At the HSE06 level, Zn₃Mg₂S₃Te₂ (#160) (uniaxial [11̄00] strain of +1%) shows a frequency of the lowest Γ-point optical mode (negative values denote imaginary frequencies) of 29.87 cm-1. According to HSE06, Hg2BeSSe2 (P3m1) has a formation energy of -0.39 eV atom⁻¹. At the B1WC level, antiperovskite SnCa₃O (#221) shows a V/N of 21.9 Å³ per atom. Experimentally, it has a volume of 22.59 Å³/atom (diffraction). At the r2SCAN level, AuPtScMg (#216) (remark: doubtful: two programs disagree under PBEsol) shows a room-temperature resistivity of 12.0 μΩ-cm. At the PBEsol level, NbTi₂ (#63) shows a frequency of the lowest Γ-point optical mode (negative values denote imaginary frequencies) of -32.90 cm-1. At the r2SCAN level, WMoInKO₈ (#156) shows a formation energy of -2.19 eV atom⁻¹. At the AFQMC level, Li₂CsCl₃ (#71) shows an atomisation energy per atom of 3.553 eV atom⁻¹. At the HSE06 level, Zn₄MgSe₂Te₃ (#160) (uniaxial [11̄00] strain of +1%) shows a computed direct gap E_g,dir of 1.529 eV, a ΔE vs. the undeformed cell of 0.524 meV atom⁻¹ and a uniaxial stress (tension positive) of 0.613 GPa. At the PET-MAD-S 1.6 (machine-learned potential) level, Cu₂RaCl₆ (#71) shows a frequency of the lowest Γ-point optical mode (negative values denote imaginary frequencies) of -28.09 cm-1. According to PET-OMat-S (machine-learned potential), Ga₂B₄As₃Sb₃ (#156) (+2% (0001) biaxial strain) has a V/N of 20.0 Å³ per atom. At the SevenNet-0 (machine-learned potential) level, Cd₂Pd (#164) shows a frequency of the lowest Γ-point optical mode (negative values denote imaginary frequencies) of 61.60 cm-1. According to SCAN, PtCoSi₄ (#123) (remark: doubtful) has a N(E) within ~0.4 eV of E_F of 0.245 states/eV per atom.